Simulation summary

In₂Ga₅P₆Sb (#160) by HSE06 -> length of lattice vector a 4.015 Å, length of lattice vector c 69.09 Å, mass per unit volume 4.574 g/cc, mean nearest-neighbour distance 2.400 Å, shortest Sb–neighbor distance in the first coordination shell 2.546 Å, longest Sb bond length in the first coordination shell 2.802 Å
Sc₂Ti₂O₇ (#227), at 8 GPa by HSE06 -> length of lattice vector a 9.674 Å, mass per unit volume 4.367 g/cc, mean nearest-neighbour distance 1.960 Å, shortest Sc–neighbor distance in the first coordination shell 2.095 Å, longest Sc bond length in the first coordination shell 2.321 Å, relative volume change -3.450 %
L10 CoPt (#123), +1.5% biaxial strain in the (001) plane by PBEsol -> length of lattice vector a 2.696 Å, length of lattice vector c 3.603 Å, mass per unit volume 16.11 g/cc, mean nearest-neighbour distance 2.623 Å, shortest Pt–neighbor distance in the first coordination shell 2.623 Å, longest Pt bond length in the first coordination shell 2.696 Å; vs lab value: unstrained CoPt (P4/mmm): a = 2.691, c = 3.684 Å (diffraction); unstrained CoPt (phase not stated): density 15.74 g/cm³ (annealed, partially ordered)
Ta₄ZnSnC₂ (#187) by r²SCAN -> length of lattice vector a 3.166 Å, length of lattice vector c 13.78 Å, mass per unit volume 12.93 g/cc, mean nearest-neighbour distance 2.359 Å
Sn5STe4 (Imm2), at 6 GPa by PBEsol -> length of lattice vector a 4.234 Å, b-axis lattice constant 29.87 Å, length of lattice vector c 4.246 Å, mass per unit volume 7.025 g/cc, mean nearest-neighbour distance 2.908 Å, shortest S–neighbor distance in the first coordination shell 2.734 Å
2H beta-GaSe, +1% uniaxial strain along [11-20] by HSE06+D3 -> length of lattice vector a 3.763 Å, length of lattice vector c 16.36 Å, mass per unit volume 4.893 g/cc, mean nearest-neighbour distance 2.453 Å, shortest Se–neighbor distance in the first coordination shell 2.457 Å, longest Se bond length in the first coordination shell 2.464 Å; vs lab value: unstrained GaSe (hexagonal, P63/mmc): density 5.03 g/cm³; unstrained GaSe (β, hexagonal, P63/mmc): a = 3.742, c = 15.919 Å
PbFCl-type GdOCl by PBEsol -> length of lattice vector a 3.903 Å, length of lattice vector c 6.642 Å, mass per unit volume 6.851 g/cc, mean nearest-neighbour distance 2.517 Å; vs lab value: a = 3.95, c = 6.672 Å (powder X-ray diffraction)
SeOH₂ (#29), at 6 GPa by HSE06+D3 -> length of lattice vector a 4.055 Å, b-axis lattice constant 6.593 Å, length of lattice vector c 5.989 Å, mass per unit volume 4.023 g/cc, mean nearest-neighbour distance 1.235 Å, shortest Se–neighbor distance in the first coordination shell 1.482 Å
Nb₂CSe₂ (#166) by r2SCAN+D3(BJ) -> length of lattice vector a 3.319 Å, length of lattice vector c 27.21 Å, mass per unit volume 6.825 g/cc, mean nearest-neighbour distance 2.391 Å
PbZnS₂ (#156), at 2 GPa by r²SCAN -> length of lattice vector a 3.850 Å, length of lattice vector c 7.805 Å, mass per unit volume 5.582 g/cc, mean nearest-neighbour distance 2.432 Å, average distance from the Zn site to its 4 nearest neighbors 2.335 Å
In4GeS3 (I4/mmm), at 0.5 GPa by r²SCAN -> length of lattice vector a 5.609 Å, length of lattice vector c 11.18 Å, mass per unit volume 5.934 g/cc, mean nearest-neighbour distance 2.785 Å, shortest S–neighbor distance in the first coordination shell 2.794 Å, longest S bond length in the first coordination shell 2.821 Å
Nb₂VMn₃ (#194), spins 120° order by PBEsol -> length of lattice vector a 4.881 Å, length of lattice vector c 7.688 Å, mass per unit volume 8.408 g/cc, mean nearest-neighbour distance 2.499 Å
Cd4ZnO5 (R3m) by r²SCAN -> length of lattice vector a 3.503 Å, length of lattice vector c 43.83 Å, mass per unit volume 6.365 g/cc, mean nearest-neighbour distance 2.129 Å, shortest Cd–neighbor distance in the first coordination shell 2.187 Å, longest Cd bond length in the first coordination shell 2.209 Å
C₄H₁₄Cl₂CoN₂O₆ (#14) by PBEsol -> length of lattice vector a 9.514 Å, b-axis lattice constant 6.743 Å, length of lattice vector c 10.62 Å, mass per unit volume 1.822 g/cc, mean nearest-neighbour distance 1.174 Å, ∠(a, c) of the conventional cell 122.3 deg; vs lab value: a = 9.533 Å (120 K, X-ray diffraction, on the paper's own axes)
Ni₃AuSn₂Sb (#8), +3% biaxial strain in the (001) plane by r²SCAN -> length of lattice vector a 12.37 Å, b-axis lattice constant 4.164 Å, length of lattice vector c 5.159 Å, mass per unit volume 9.693 g/cc, mean nearest-neighbour distance 2.576 Å, shortest Au–neighbor distance in the first coordination shell 2.581 Å
ordered Hf₀.₅Ti₀.₅ZrNiSi₃ (#8) by PBEsol -> length of lattice vector a 7.352 Å, b-axis lattice constant 7.316 Å, length of lattice vector c 7.047 Å, mass per unit volume 6.297 g/cc, mean nearest-neighbour distance 2.562 Å, ∠(a, c) of the conventional cell 104.8 deg
BaSn₂Te₃ (#164) by HSE06 -> length of lattice vector a 4.647 Å, length of lattice vector c 23.05 Å, mass per unit volume 5.837 g/cc, mean nearest-neighbour distance 3.264 Å
C₂₃H₂₅NO₄ (#2) by r2SCAN+D3(BJ) -> length of lattice vector a 9.486 Å, b-axis lattice constant 10.28 Å, length of lattice vector c 11.01 Å, mass per unit volume 1.287 g/cc, mean nearest-neighbour distance 1.147 Å, shortest H–neighbor distance in the first coordination shell 1.026 Å
TiNb₂AlC₂ (#194) by r²SCAN -> length of lattice vector a 3.097 Å, length of lattice vector c 18.88 Å, mass per unit volume 6.030 g/cc, mean nearest-neighbour distance 2.282 Å, shortest Nb–neighbor distance in the first coordination shell 2.157 Å, longest Nb bond length in the first coordination shell 2.157 Å
Hf₃Zr₂TiAg₆ (#35) by r²SCAN -> length of lattice vector a 4.836 Å, b-axis lattice constant 14.50 Å, length of lattice vector c 6.555 Å, mass per unit volume 10.21 g/cc, mean nearest-neighbour distance 2.855 Å
C8H20AsLiO4 (C2/c), at 12 GPa by r2SCAN+D3(BJ) -> length of lattice vector a 11.39 Å, b-axis lattice constant 6.893 Å, length of lattice vector c 10.70 Å, mass per unit volume 2.073 g/cc, mean nearest-neighbour distance 1.185 Å, shortest C–neighbor distance in the first coordination shell 1.079 Å
Ti2Ru4Ni2Al3Si (I4mm), -3% biaxial strain in the (001) plane by r²SCAN -> length of lattice vector a 4.141 Å, length of lattice vector c 17.64 Å, mass per unit volume 7.974 g/cc, mean nearest-neighbour distance 2.504 Å, shortest Al–neighbor distance in the first coordination shell 2.484 Å, longest Al bond length in the first coordination shell 3.068 Å
C₁₈H₁₂N₆NiS₄ (#2), at 4 GPa by r2SCAN+D3(BJ) -> length of lattice vector a 6.897 Å, b-axis lattice constant 8.431 Å, length of lattice vector c 8.817 Å, mass per unit volume 1.933 g/cc, mean nearest-neighbour distance 1.205 Å, shortest C–neighbor distance in the first coordination shell 1.075 Å
C3H3N7O3 (P-1), -0.8% biaxial strain in the (100) plane by HSE06+D3 -> length of lattice vector a 5.111 Å, b-axis lattice constant 7.697 Å, length of lattice vector c 9.332 Å, mass per unit volume 1.768 g/cc, mean nearest-neighbour distance 1.192 Å, shortest H–neighbor distance in the first coordination shell 1.026 Å
TeSeO₄ (#46) by r²SCAN -> length of lattice vector a 6.745 Å, b-axis lattice constant 12.55 Å, length of lattice vector c 4.430 Å, mass per unit volume 4.793 g/cc, mean nearest-neighbour distance 1.776 Å, shortest Te–neighbor distance in the first coordination shell 1.901 Å; vs lab value: TeSeO4 (Cc): density 4.927 g/cm³ (X-ray diffraction)
NbWRuNi₅ (#25), -3% biaxial strain in the (001) plane by r²SCAN -> length of lattice vector a 3.525 Å, b-axis lattice constant 3.638 Å, length of lattice vector c 7.501 Å, mass per unit volume 11.59 g/cc, mean nearest-neighbour distance 2.528 Å, shortest Ni–neighbor distance in the first coordination shell 2.512 Å
C₁₃H₁₀N₄O₅ (#5), -3% biaxial strain in the (010) plane by HSE06+D3 -> length of lattice vector a 20.17 Å, b-axis lattice constant 4.808 Å, length of lattice vector c 6.521 Å, mass per unit volume 1.651 g/cc, mean nearest-neighbour distance 1.146 Å, shortest C–neighbor distance in the first coordination shell 1.078 Å; vs lab value: C13H10N4O5 (C2): a = 20.95, b = 4.712, c = 6.715 Å (single crystal, single-crystal X-ray diffraction, on the paper's own axes)
Sc4Sb3Se (Cmmm), -0.5% biaxial strain in the (001) plane by r²SCAN -> length of lattice vector a 8.165 Å, b-axis lattice constant 11.52 Å, length of lattice vector c 4.105 Å, mass per unit volume 5.367 g/cc, mean nearest-neighbour distance 2.865 Å, shortest Se–neighbor distance in the first coordination shell 2.835 Å
ordered CsPbAs₀.₅P₀.₅ (#160) by HSE06 -> length of lattice vector a 4.310 Å, length of lattice vector c 41.36 Å, mass per unit volume 5.885 g/cc, mean nearest-neighbour distance 3.020 Å
Hf2Ni4ZnGa (P-3m1) by r²SCAN -> length of lattice vector a 4.037 Å, length of lattice vector c 7.943 Å, mass per unit volume 10.77 g/cc, mean nearest-neighbour distance 2.487 Å
PbMoF₆ (#149) by HSE06 -> length of lattice vector a 5.498 Å, length of lattice vector c 5.392 Å, mass per unit volume 4.907 g/cc, mean nearest-neighbour distance 2.023 Å, shortest F–neighbor distance in the first coordination shell 1.958 Å, longest F bond length in the first coordination shell 1.958 Å
MgTaNi2 (P4/mmm) by r²SCAN -> length of lattice vector a 3.083 Å, length of lattice vector c 6.230 Å, mass per unit volume 9.048 g/cc, mean nearest-neighbour distance 2.617 Å